Simulation summary

Task: estimate the optB88-vdW result for MgO2Zn (space group Pmn21, No. 31) (uniaxial [001] strain of +1.5%).
Answer: calculated minimum vertical band gap 1.831 eV
Experimentally, MgO2Zn (alloy, P63mc) has a band gap of 4.5 eV (film).

Task: estimate the GW (G0W0@PBE) result for O8SiSn3 (space group C2/m, No. 12).
Answer: calculated minimum vertical band gap 2.982 eV